DFT results

Q: What does MEAM (force field) give for Al (-1% uniaxial strain along [110])?
A: The average volume per atom is 16 Å3/atom.
In experiments on unstrained Al (Fm-3m), the volume is 16.60 Å³/atom (diffraction).

Q: What does r2SCAN give for Ruddlesden-Popper Ba2ZrO4 (space group I4/mmm)?
A: The average volume per atom is 17 Å3/atom.
In the lab, it shows a volume of 17.16 Å³/atom (diffraction).

Q: What does PBEsol+D3 give for sphalerite (ZnS) (at 12 GPa) (remark: doubtful)?
A: The electron effective mass is 0.19 mₑ.
Experimentally, ZnS (zincblende, F-43m) at ambient pressure has an electron mass of 0.34 m_e (average mass at zone centre).

Q: What does CHGNet 0.3.0 (machine-learned potential) give for ordered Mg0.5Zn0.5O (space group P-4m2)?
A: The average volume per atom is 12 Å3/atom.

Task: estimate the AM05 result for Au2BiSn (space group P-6m2) (remark: doubtful).
Answer: average band velocity magnitude at EF 7.807 10⁵ m/s

Q: What does PBEsol give for BeMgZnTe3 (space group P3m1)?
A: The elastic Debye temperature θD is 225.4 K.

Task: estimate the LDA result for wurtzite CdSe (at 1 GPa).
Answer: average volume per atom 27 Å3/atom
As measured, CdSe (P63mc) at ambient pressure has a volume of 28.05 Å³/atom (diffraction).

Task: estimate the PBEsol result for NaCl-type ScBi.
Answer: average volume per atom 26 Å3/atom

Q: What does PET-OMat-S (machine-learned potential) give for ZnAl2O4 spinel (space group Fd-3m) (+0.8% uniaxial strain along [001])?
A: The κl,avg (300 K) is 21.67 W/m·K, the phonon thermal conductivity κph in the plane normal to c at room temperature is 21.88 W/m·K, the phonon thermal conductivity along the c-axis at room temperature is 21.26 W/m·K and the lattice thermal conductivity (κxx + κyy + κzz)/3 at room temperature with one isotope per element is 22.24 W/m·K.
In experiments on unstrained ZnAl2O4 (Fd-3m), the thermal conductivity is 27.3 W/(m K) (ceramic, 97.0% dense, xenon flash).

Task: estimate the PET-OMat-S (machine-learned potential) result for YGaN2 (space group P3m1).
Answer: Hill shear modulus 33.68 GPa, Young's modulus E in the Hill approximation 92.44 GPa, C11 169.6 GPa, C12 91.14 GPa, C13 97.90 GPa and C33 173.5 GPa

Task: estimate the PET-OMAD-S (machine-learned potential) result for L21 ScAg2In.
Answer: E_f -0.4 eV atom⁻¹

Q: What does r2SCAN give for Cs2SnBr2Cl4 (space group I4/mmm) (remark: doubtful)?
A: The orientationally averaged effective hole mass (harmonic average) is 1.480 mₑ.

Task: estimate the r2SCAN result for Hf2TiSi3 (space group P-3m1) (remark: doubtful).
Answer: average DOS within approximately ±0.2 eV of the Fermi level 0.204 states/eV per atom

Q: What does r2SCAN give for WIrGe2 (space group Fm-3m)?
A: The B0 is 229 GPa.

Task: estimate the PBEsol+SOC result for GaBPSb (space group P3m1).
Answer: orientationally averaged effective hole mass (harmonic average) 0.233 mₑ

Q: What does PET-OMAD-S (machine-learned potential) give for 2H-CuScO2?
A: The B0 is 143 GPa.

Q: What does SCAN give for Al2AsSb (space group P-4m2) (-2.4% uniaxial strain along [001])?
A: The computed Eg is 1.0 eV.

Q: What does PBEsol give for Ni3Pb2O2 (space group R-3m)?
A: The C33 is 71.58 GPa, the C44 is 32.16 GPa, the polycrystalline Poisson's ratio ν (Hill average) is 0.289, the longitudinal wave velocity of the polycrystalline aggregate is 3.237 km/s, the transverse sound velocity vt of the polycrystalline aggregate is 1.762 km/s and the elastic Debye temperature θD is 234.5 K.

Task: estimate the PBEsol result for Ba2HfO4 (space group I4/mmm).
Answer: computed direct gap Eg,dir 3.586 eV

Q: What does r2SCAN give for GaAs (+2.4% uniaxial strain along [110])?
A: The strain energy Es is 4.651 meV per atom and the uniaxial stress (tension positive) is 2.682 GPa.

Q: What does PW91 give for HfNb2N3 (space group I4/mmm) (on the lattice of HfZr2N3)?
A: The average DOS within approximately ±0.2 eV of the Fermi level is 0.408 states/eV per atom.

Task: estimate the PBEsol result for Zn2SiO4 (space group Fd-3m).
Answer: electron effective mass 0.30 mₑ

Q: What does PBE+D3 give for CdZnSe2 (space group P-4m2) (-3% uniaxial strain along [001])?
A: The strain energy Es is 1.796 meV per atom and the uniaxial stress (tension positive) is -0.958 GPa.

Q: What does PET-OMAD-S (machine-learned potential) give for D022 VAl3 (space group I4/mmm)?
A: The B0 is 116 GPa.